VASP (PBEsol with hybrid band edges) predicts that 850 °C-grown Ge with 10^19.75/cm³ Ga doping has a log₁₀(p/cm⁻³) of 19.75, a log10 of the compensating charge concentration in cm⁻³ of 12.14, a log10 of the solid solubility limit in atoms/cm³ of 20.63 and a chemical-potential supersaturation of -0.552 eV.
HSE06+D3 gives ZnTe (space group F-43m) a total magnetic moment per atom of 0.00 μB per atom.
DFT (r2SCAN) gives rhombohedral Rh₃Sb₂Te₆ (space group R-3) an enthalpy of formation of -0.37 eV atom⁻¹.
r2SCAN+rVV10 gives the (110) surface of chalcopyrite MgSiP2 (space group I-42d) a VBM depth below vacuum of 5.66 eV.
hybrid DFT (HSE06) predicts that orthorhombic BaZn₂O₃ (space group Immm) has a computed smallest direct band-gap energy Eg,dir of 3.72 eV.
DFT (r2SCAN) predicts that rhombohedral BaTa₂O₃(AsO₄)₂ (space group R-3m) has a cell volume per atom of 15.6 Å³/atom.
VASP (PBEsol with hybrid band edges) predicts that ZnSe grown in a hydrogen ambient (10^−1 bar, 1000 °C, anion share 1) with Na at a doping level of 10^18.8 cm⁻³ and given a post-growth anneal at 500 °C has an acceptor energy level of 0.0820 eV and a chemical-potential supersaturation of 0.128 eV.
Our DFT code (r2SCAN) gives SnSe, doped with 10^18.65 cm⁻³ Na, grown at 300 °C with anion share 1 a log₁₀(p/cm⁻³) of 19.39, a log10 of the solid solubility limit in atoms/cm³ of 19.93 and a chemical-potential supersaturation of -0.233 eV.
effective-mass theory with HSE06 parameters and dopant level predicts that GaP containing 1×10¹⁵ beryllium atoms per cm³ and subjected to +0.45% strain has an E_bind of 46.1 meV.
r2SCAN+rVV10 predicts that Ca2MgH2O2 (space group I4/mmm) has a cell volume per atom of 12.8 Å³/atom.
Experimentally, TiCo (Pm-3m) has a band gap of 0 eV (a metal, no gap). DFT (r2SCAN) gives B2 TiCo a computed energy gap of 0.00 eV.
r2SCAN+rVV10 gives the (001) surface of Th2Ge2As (space group I4/mmm) a work function of 3.28 eV.
DFT (r2SCAN) gives orthorhombic Zr₂Ga₃Sn (space group Pmma) a K0 of 100 GPa.
Our DFT code (PBEsol) gives Ge: germanium with 4 O and 1 Sn added, and 1 Ge removed, structure 1e56e3 an energy change from the start of -0.50 eV.
DFT (r2SCAN) predicts that BeAl2S4 (space group Fd-3m) has a total magnetic moment per atom of 0.00 μB per atom.
DFT (r2SCAN) gives Zr4AuN2 (space group I4/mmm) a computed energy gap of 0.00 eV.
Our DFT code (PBEsol) predicts that HfO2: monoclinic HfO2 with 1 Ag, 1 C, 1 O and 1 H added, in charge state +2, structure ed7beb has an energy change from the start of 2.12 eV.
Our DFT code (PBEsol) gives Si: silicon with 1 B and 3 O added, and 1 Si removed, in charge state −1, structure 70e300 an energy change from the start of -0.44 eV.
RPBE gives the (001) surface of tetragonal YRu₂P₂ (space group I4/mmm) a DFT-RPBE adsorption energy Ead of molecularly adsorbed N₂ of -0.44 eV.
DD-r2SCANH with spin-orbit coupling predicts that rhombohedral barium hexafluorotitanate (space group R-3m) has a computed energy gap of 9.61 eV.
RPBE predicts that the (110) surface of Heusler Ru₂FeSi has a DFT-RPBE adsorption energy E_ads of H of -0.58 eV, a CH₃ adsorption energy (RPBE) of 0.59 eV and a relative adsorption energy Ead(H) − Ead(CH₃) at the RPBE level of -1.18 eV.
DFT (r2SCAN) gives SnSi4O(AsO4)6 (space group R-3) (species: O2) a decomposition energy per O₂ released of 2.07 eV per molecule and a weight fraction released as O₂ in the first step of 3.0 %.
r2SCAN+rVV10 predicts that TlScF4 (space group C2/c) has a STH binding energy of 0.92 eV, a single-particle level of the hole polaron measured from the VBM of 2.43 eV and a hole polaron hopping barrier of 0.18 eV.
DFT (PBE) gives the (011) surface of orthorhombic ZrPS (space group Immm) a work function of 5.19 eV.
DFT (r2SCAN) gives hexagonal GeNbS₂ (space group P-6m2) a density of 5.04 g/cm³, an atomization energy per atom of 4.71 eV atom⁻¹ and an electronic density of states at the Fermi level N(EF) of 0.351 per eV per atom.
DFT (r2SCAN) gives orthorhombic RbVO₂(OH)₂ (space group Fdd2) a cell volume per atom of 14.7 Å³/atom.
DFT (r2SCAN) predicts that monoclinic La₃GdO₆ (space group Pm) has a cell volume per atom of 15.9 Å³/atom.
DFT (PBE) gives trigonal Na₂ThP₂ (space group P-3m1) a computed smallest direct band-gap energy Eg,dir of 1.63 eV.
When BeTe (F-43m) is measured, the band gap is 2.7 eV (zincblende). hybrid DFT (HSE06) gives BeTe (space group F-43m) a computed energy gap of 2.69 eV.
DFT (r2SCAN) predicts that orthorhombic CoNiSb (space group Cmcm) has a largest site-resolved magnetic moment of 1.56 μB, a magnetization of 0.00 T, an absolute spin polarisation at the Fermi level of 0.0 % and an energy by which FM order is favored over the best competing order of -17 meV per magnetic atom.
DFT (r2SCAN) predicts that TaP2 (space group C2/m) has a cell volume per atom of 15.9 Å³/atom.
DFT (r2SCAN) predicts that rhombohedral Zr₂Sn₂C (space group R-3m) has a density of 7.24 g/cm³, an E_compound − E_competing phases of 61 meV/atom, an atomization energy per atom of 5.75 eV atom⁻¹ and an electronic density of states at the Fermi level N(EF) of 0.27 per eV per atom.